DFT (LDA) gives NaCsPH (P3m1) a theoretical smallest direct gap of 1.407 eV.

AK13 gives ZnMg3S4 (I-42m) a theoretical smallest direct gap of 5.220 eV.

hybrid DFT (HSE06) gives B1 AlN (at p = 10 GPa) a theoretical smallest direct gap of 7.854 eV. Experimentally, AlN (F-43m) has a smallest direct gap of 5.93 eV (film, spectroscopic ellipsometry).

SCAN gives CaLiAs (P4/nmm) a theoretical smallest direct gap of 1.671 eV.

hybrid DFT (HSE06) predicts that CdAgNaS2 (P3m1) has a theoretical smallest direct gap of 0.864 eV.

evGW0@r2SCAN gives MgZn2S3 (I-4m2) a theoretical smallest direct gap of 4.160 eV.

r2SCAN0 predicts that AlGa2Te3 (C2/m) has a theoretical smallest direct gap of 2.772 eV.

GW (G₀W₀@HSE06) gives In2PSb (Cm) a theoretical smallest direct gap of 0.578 eV.

DD-RSH-CAM predicts that ZrGeC2 (P3m1) (at the lattice parameters of ZrSiC2) has a theoretical smallest direct gap of 1.660 eV.

hybrid DFT (HSE06) gives PbNiScLi (F-43m) a theoretical smallest direct gap of 1.102 eV and a hole conductivity effective mass (directional harmonic mean) of 0.266 m₀.

hybrid DFT (HSE06) predicts that Al2CuKSe4 (I-4) has a theoretical smallest direct gap of 2.490 eV.

hybrid DFT (HSE06) gives PtSnO4 (P2/m) a theoretical smallest direct gap of 1.977 eV.

r2SCAN+D3(BJ) predicts that CaMgAsI (R-3m) has a theoretical smallest direct gap of 2.900 eV.

TPSSh predicts that ScRbO2 (P6_3/mmc) (at p = 3 GPa) has a theoretical smallest direct gap of 5.026 eV.

RS-DDH gives TiSi3C4 (R3m) (at p = 4 GPa) a theoretical smallest direct gap of 2.274 eV.

HISS gives LaAlSeS (Pm) (+0.8% biaxial strain in the (001) plane) a theoretical smallest direct gap of 1.666 eV, a strain energy of 1.183 meV atom⁻¹ and an average of the two in-plane principal stresses (tension taken as positive) of 1.006 GPa.

hybrid DFT (HSE06) predicts that MoMg3O6 (R3) has a theoretical smallest direct gap of 4.020 eV.

WC gives Sr2InTaO6 (C2/m) a theoretical smallest direct gap of 4.021 eV. In the lab, Sr2InTaO6 (P21/c) shows a band gap of 3.84 eV (powder, diffuse reflectance).

hybrid DFT (HSE06) predicts that P2Te2SeS (P-1) has a theoretical smallest direct gap of 1.178 eV.

hybrid DFT (HSE06) predicts that Al6As5Sb (P3m1) (at the lattice parameters of Ga6As5Sb) has a theoretical smallest direct gap of 1.370 eV.

hybrid DFT (HSE06) gives Al4N3P (P-43m) (at p = 16 GPa) a theoretical smallest direct gap of 0.599 eV.

CAM-B3LYP predicts that wurtsalt ZrZnN2 (at p = 5 GPa) has a theoretical smallest direct gap of 6.974 eV.

hybrid DFT (HSE06) predicts that zabuyelite (Li2CO3) (C2/c) has a theoretical smallest direct gap of 7.336 eV. When it is measured, the optical gap is 7.5 eV (roughly, between 7.1 and 7.6 eV by the onset's assumed shape, at 295 K, by reflection electron energy loss spectroscopy).

DFT (r2SCAN) gives Mg2ScNbO6 (R3) a theoretical smallest direct gap of 4.388 eV.

HISS+SOC gives Ba3SiO (Imma) a theoretical smallest direct gap of 0.407 eV and a hole conductivity effective mass (directional harmonic mean) of 0.203 m₀.

M05 gives Bi2SrS4 (R-3m) a theoretical smallest direct gap of 2.843 eV.

DD-RSH-CAM gives BaBi2Te4 (R-3m) a theoretical smallest direct gap of 1.001 eV.

DFT-PBEsol predicts that In2Al3P4As (R3m) (on the lattice of In2Ga3P4As) has a theoretical smallest direct gap of 0.986 eV.

PBEsol0+SOC gives Cd2RbCsP2 (P4mm) (biaxially strained by -1.6% in the (001) plane) a theoretical smallest direct gap of 1.891 eV, a strain energy of 3.165 meV atom⁻¹ and an average of the two in-plane principal stresses (tension taken as positive) of -1.183 GPa.

hybrid DFT (HSE06) gives KHgBiBr3Cl3 (P1) a theoretical smallest direct gap of 3.921 eV.

DD-r2SCANH predicts that Cu2O (Pn-3m) has a theoretical smallest direct gap of 1.796 eV. When Cu2O (Pn-3m) is measured, the band gap is 2.1 eV (298 K).

HSEsol gives Si2SnGe (Cc) (+2% [001] uniaxial strain) a theoretical smallest direct gap of 1.008 eV, a strain energy of 3.891 meV atom⁻¹ and a uniaxial stress (tension positive) of 2.657 GPa.